{"compound": "Ga4TeSe2S", "space_group": "P3m1", "system": "Br-for-Te substitution (Br_Te), 1 of 4 replaced", "method": "rVV10", "calculated gap between filled and empty levels [eV]": 0.000}
{"compound": "HfVN2", "space_group": "P3m1", "system": "neutral N self-interstitial (N_i), biaxially strained by +2.4% in the (0001) plane, supercell of 36 atoms, pure-element chemical potentials", "method": "WC", "remark": "doubtful: it includes the strain energy of another functional's geometry", "defect formation energy [eV]": 2.25}
{"compound": "HfZrTi6N8", "space_group": "Amm2", "method": "SevenNet-0 (machine-learned potential)", "bulk modulus [GPa]": 273}
{"compound": "wurtzite CuCl", "space_group": "P63mc", "system": "(11-20) surface, 5.6 Å film", "method": "DFT (PBEsol)", "electron affinity [eV]": 3.42}
{"compound": "TiWAl6", "space_group": "C2/m", "method": "EAM (force field)", "remark": "doubtful: it relaxed to a cell whose proportions differ from the given one's by over 8%", "shear modulus (Hill average) [GPa]": 25.56, "Young's modulus (Hill average) [GPa]": 69.42}
{"compound": "Pt3Te4S2", "space_group": "R3", "method": "DFT (PBEsol)", "energy of formation [eV per atom]": -0.37}
{"compound": "InAlO3", "space_group": "R3c", "method": "r²SCANh", "calculated band gap [eV]": 3.95}
{"compound": "CrI3", "system": "nanosheet", "method": "WC", "ionization potential [eV]": 5.66}
{"compound": "Cs2Ni2PdSe4", "space_group": "C2/m", "method": "SevenNet-0 (machine-learned potential)", "transverse speed of sound in a polycrystal [km/s]": 1.057, "elastic Debye temperature [K]": 115.8}
{"compound": "Al3P2As", "space_group": "Imm2", "system": "(100) face, d_slab = 3.9 Å", "method": "HSE06@PBE", "ionization potential [eV]": 6.39}
{"compound": "TlGa3Al4", "space_group": "R-3m", "method": "DFT (PBE)", "density of states within about 0.4 eV of the Fermi level [states/eV per atom]": 0.419}
{"compound": "TiSSe", "system": "Te-for-S substitution (Te_S) in a sheet, 1 of 12 replaced", "method": "PET-OMAD-S (machine-learned potential)", "substitution energy [eV]": 0.99}
{"compound": "Li2PdGa", "space_group": "F-43m", "method": "DFT (PBEsol)", "lattice constant a [Å]": 6.007, "density [g/cm³]": 5.822, "mean distance to the nearest neighbour [Å]": 2.601, "shortest distance between two atoms [Å]": 2.601}
{"compound": "Zr2TiN3", "space_group": "P-3m1", "system": "(10-10) surface, 10.9 Å film", "method": "DFT (PBEsol)", "density of states within about 0.2 eV of the Fermi level [states/eV per atom]": 0.379}
{"compound": "low quartz (SiO2)", "system": "(0001) face, d_slab = 7.4 Å", "experiment": "SiO2 (quartz, P3121): mean surface energy = 0.78 J/m² (powder)", "method": "r2SCAN meta-GGA", "remark": "doubtful: it includes the strain energy of another functional's geometry", "surface energy [J/m²]": 2.51}
{"compound": "BaSrTi2O6", "space_group": "P4mm", "system": "P-for-O substitution (P_O) (site 2 of 4), 1 of 24 replaced", "method": "DFT (PBE)", "substitution energy [eV]": 7.45}
{"compound": "AgCuAl", "space_group": "Imm2", "system": "(010) face, d_slab = 7.9 Å", "method": "DFT (PBEsol)", "work function [eV]": 4.14}
{"compound": "MoP", "space_group": "P-6m2", "system": "(11-20) face, d_slab = 8.0 Å", "method": "DFT (PBEsol)", "density of states within about 0.2 eV of the Fermi level [states/eV per atom]": 0.881}
{"compound": "Sn2GeSi7C2", "space_group": "Cm", "method": "PET-OMat-S (machine-learned potential)", "elastic Debye temperature [K]": 426.5}
{"compound": "wurtzite AlN", "space_group": "P63mc", "system": "(11-20) face, d_slab = 6.3 Å", "method": "DFT (PBE)", "mean distance to the nearest neighbour [Å]": 1.835, "distance between the film's outermost nuclei [Å]": 4.695, "shortest distance between two atoms [Å]": 1.802}
{"compound": "In3AuSn", "space_group": "Cm", "method": "MACE-MPA-0 (machine-learned potential)", "energy of formation [eV per atom]": -0.06}
{"compound": "TaAs", "system": "(100)-oriented film, approximately 9 Å thick, with Ge on the outermost As sites", "method": "SCAN", "density of states within about 0.2 eV of the Fermi level [states/eV per atom]": 0.599}
{"compound": "ZnSnO3", "space_group": "C2/m", "experiment": "ZnSnO3 (R-3): optical gap = 3.7 eV (at an unstated temperature, by optical absorption)", "method": "HSE06@PBE", "calculated smallest direct gap [eV]": 2.395}
{"compound": "LiCaZr2Pt12", "space_group": "I4/mmm", "method": "DFT (PBE)", "energy of formation [eV per atom]": -0.77}
{"compound": "Hf2TaNbC4", "space_group": "C2/m", "method": "DFT (PBE)", "density of states within about 0.2 eV of the Fermi level [states/eV per atom]": 0.302}
{"compound": "Ge2PBr", "space_group": "Pmn21", "system": "nanosheet, 1-layer slab", "method": "HSE06@PBE", "electron affinity [eV]": 4.00}
{"compound": "SnCSi22", "space_group": "P1", "method": "DFT (PBE)", "calculated band gap [eV]": 0.41}
{"compound": "TlBiS2", "space_group": "R-3m", "system": "neutral S self-interstitial (S_i), biaxially strained by +1.5% in the (0001) plane, supercell of 28 atoms, pure-element chemical potentials", "method": "RPBE", "remark": "doubtful: it includes the strain energy of another functional's geometry", "defect formation energy [eV]": 1.35}
{"compound": "H4PF", "space_group": "P63mc", "system": "S-for-F substitution (S_F), 1 of 6 replaced", "method": "DFT-LDA", "net spin moment of the cell [μB]": 1, "largest spin moment on one atom [μB]": 0.852}
{"compound": "PdNiGe", "space_group": "P4/nmm", "system": "(001) surface, 12.4 Å film", "method": "DFT (PBE)", "density of states within about 0.2 eV of the Fermi level [states/eV per atom]": 0.200}
{"compound": "ZrTiS4", "space_group": "P21212", "method": "DFT (PBE)", "energy of formation [eV per atom]": -1.31}
{"compound": "NaSn5", "space_group": "P-421m", "method": "DFT (PBEsol)", "remark": "doubtful", "density of states within about 0.4 eV of the Fermi level [states/eV per atom]": 0.246}